DFT results

| crystal | symmetry | theory | remark | result | measured |
|---|---|---|---|---|---|
| CuBiW₂O₈ | P1, triclinic | DFT-PBEsol | - | volume 13.3 Å^3/atom | volume = 13.12 Å³/atom (diffraction) |
| ordered In₀.₂₅Ga₀.₇₅P | Amm2, orthorhombic | DFT-PBEsol | - | max. Γ phonon freq. (computed cell) 385.7 1/cm; enthalpy of mixing ΔH_mix from the P42/mnm end members GaP and InP 21.11 meV/atom | - |
| IrNiIn₄ | P4/mmm, tetragonal | PET-OMat-S (machine-learned potential) | - | volume 21.2 Å^3/atom | - |
| Mg4CdTe5 | I-4m2 | DFT-r2SCAN | - | hole effective mass mh* harmonically averaged over directions 0.443 m₀; G_VRH 13.86 GPa; isotropic Young's modulus in the Voigt–Reuss–Hill (VRH) scheme 37.11 GPa; C11 61.08 GPa; C12 21.93 GPa | - |
| Cs3RbCu2As2 | Pm | vdW-DF3-opt1 | - | hole effective mass mh* harmonically averaged over directions 1.030 m₀ | - |
| PdB₄ | R-3m, rhombohedral | DFT-PBEsol | - | DOS near EF (about ±0.2 eV) 0.124 states/eV per atom; orientationally averaged unscreened plasma frequency 5.040 eV; Drude ħω_p (ab-plane component) 4.618 eV; Drude ħω_p (c-axis component) 5.793 eV; product of resistivity and electron mean free path, averaged over directions 15.59 10⁻¹⁶ Ω m²; resistivity–mean free path product in the basal plane 18.02 10⁻¹⁶ Ω m² | - |
| W3Mn | Cmmm | HISS | - | calculated energy band gap 0.00 eV | - |
| Sc₂FeCuCo₄C₂ | I4/mmm, tetragonal | DFT-HSE06 | - | bulk modulus B 222 GPa | - |
| TiIrZnAl | F-43m, cubic | DFT-HSE06 | - | calculated smallest valence-to-conduction band gap at the same k-point 1.420 eV | - |
| ordered In₀.₆Al₀.₄As₀.₄Sb₀.₆ | R3m, rhombohedral | SCAN | doubtful: it includes the strain energy of another functional's geometry | formation energy -0.23 eV atom⁻¹ | - |
| ScAuZn₂ | Fm-3m, cubic | DFT-HSE06 | doubtful: it includes the strain energy of another functional's geometry | formation energy -0.47 eV atom⁻¹ | - |
| Ga₂Te₂S | Cc, monoclinic | PET-OMat-S (machine-learned potential) | - | aggregate shear-wave velocity VS 1.732 km/s; ΘD (elastic) 180.7 K | - |